Within r2SCAN+rVV10, InI2F (space group Immm) is found to have a calculated smallest direct gap of 1.66 eV and a calculated SOC-corrected band gap of 1.48 eV. triclinic potassium lithium copper fluoride KLi₂CuF₈ (space group #2) was studied in HSE06 hybrid DFT, where its calculated smallest direct gap equals 1.78 eV. monoclinic thallium copper ruthenium chloride TlCuRuCl₆ (space group #4) was studied in HSE06 hybrid DFT, where its calculated smallest direct gap equals 1.48 eV. Within HSE06 hybrid DFT, monoclinic double perovskite Sr₂HoSbO₆ (remark: 4f levels left out) is found to have a calculated smallest direct gap of 5.79 eV, a calculated SOC-corrected band gap of 5.71 eV and a calculated direct band gap with SOC of 5.79 eV. Within HSE06 hybrid DFT, orthorhombic magnesium oxide MgO (space group #72) is found to have a calculated smallest direct gap of 4.75 eV and a calculated SOC-corrected band gap of 4.75 eV. Experiment gives MgO (Fm-3m) a band gap of 7.8 eV. Experiment gives MgO (rocksalt, Fm-3m) a band gap of 7.77 eV (300 K). triclinic thallium gold indium bromide Tl₂AuInBr₆ (space group #1) was studied in r2SCAN+rVV10, where its calculated smallest direct gap equals 2.46 eV and its calculated SOC-corrected band gap equals 2.14 eV. trigonal KScGeBr₆ (space group #163) was studied in HSE06 hybrid DFT, where its calculated smallest direct gap equals 3.83 eV and its calculated SOC-corrected band gap equals 3.79 eV. Within HSE06 hybrid DFT, tetragonal PbCuSF (space group #129) is found to have a calculated smallest direct gap of 2.14 eV, a calculated SOC-corrected band gap of 1.70 eV and a calculated direct band gap with SOC of 1.94 eV. Mg2TiGeN4 (space group Pmn21) was studied in r2SCAN meta-GGA, where its calculated smallest direct gap equals 3.31 eV. tetragonal Ca₈Sb₄H₂O (space group #139) was studied in HSE06 hybrid DFT, where its calculated smallest direct gap equals 1.52 eV, its calculated SOC-corrected band gap equals 1.28 eV and its calculated direct band gap with SOC equals 1.39 eV. monoclinic yttrium cadmium chloride Y₂CdCl₈ (space group #12) was studied in HSE06 hybrid DFT, where its calculated smallest direct gap equals 5.17 eV and its calculated SOC-corrected band gap equals 5.02 eV. orthorhombic zinc manganese oxide ZnMn₂O₄ (space group #70) was studied in r2SCAN+U, where its calculated smallest direct gap equals 1.56 eV. As measured, ZnMn2O4 (spinel, I41/amd) has a band gap of 1.7 eV (p-type). Within HSE06 hybrid DFT, monoclinic K₂GeO₂S (space group #12) is found to have a calculated smallest direct gap of 4.30 eV and a calculated SOC-corrected band gap of 4.28 eV. Within HSE06 hybrid DFT, monoclinic barium scandium uranium sulfide Ba₂ScUS₆ (space group #14) is found to have a calculated smallest direct gap of 2.43 eV. Within HSE06 hybrid DFT, monoclinic Ba₂V₂Te₂O₁₁ (space group #11) is found to have a calculated smallest direct gap of 4.61 eV, a calculated SOC-corrected band gap of 4.57 eV and a calculated direct band gap with SOC of 4.60 eV. Within HSE06 hybrid DFT, GaICl6 (space group P21) is found to have a calculated smallest direct gap of 3.48 eV, a calculated SOC-corrected band gap of 3.33 eV and a calculated direct band gap with SOC of 3.37 eV. Within HSE06 hybrid DFT, trigonal tin molybdenum oxide Sn₂MoO₆ (space group #150) is found to have a calculated smallest direct gap of 1.64 eV. Tl2TmYS4 (space group P2/m) was studied in r2SCAN+rVV10 (remark: 4f levels left out), where its calculated smallest direct gap equals 1.96 eV, its calculated SOC-corrected band gap equals 1.45 eV and its calculated direct band gap with SOC equals 1.89 eV. C9H7Br2NO2 (space group Cc) was studied in HSE06 hybrid DFT, where its calculated smallest direct gap equals 4.39 eV and its calculated SOC-corrected band gap equals 4.38 eV. Within HSE06 hybrid DFT, K2AuAsS4 (space group P21/m) is found to have a calculated smallest direct gap of 1.78 eV, a calculated SOC-corrected band gap of 1.73 eV and a calculated direct band gap with SOC of 1.73 eV. Within HSE06 hybrid DFT, NaMgNiIO6 (space group P312) is found to have a calculated smallest direct gap of 3.82 eV and a calculated SOC-corrected band gap of 3.79 eV. monoclinic EuVSi₂O₇ (space group #5) was studied in HSE06 hybrid DFT, where its calculated smallest direct gap equals 1.22 eV. triclinic Hg₃MoSe₂F₆ (space group #2) was studied in r2SCAN+U, where its calculated smallest direct gap equals 1.42 eV and its calculated SOC-corrected band gap equals 1.42 eV. Within r2SCAN+rVV10, triclinic Cd(PF₆)Cl (space group #1) is found to have a calculated smallest direct gap of 4.05 eV.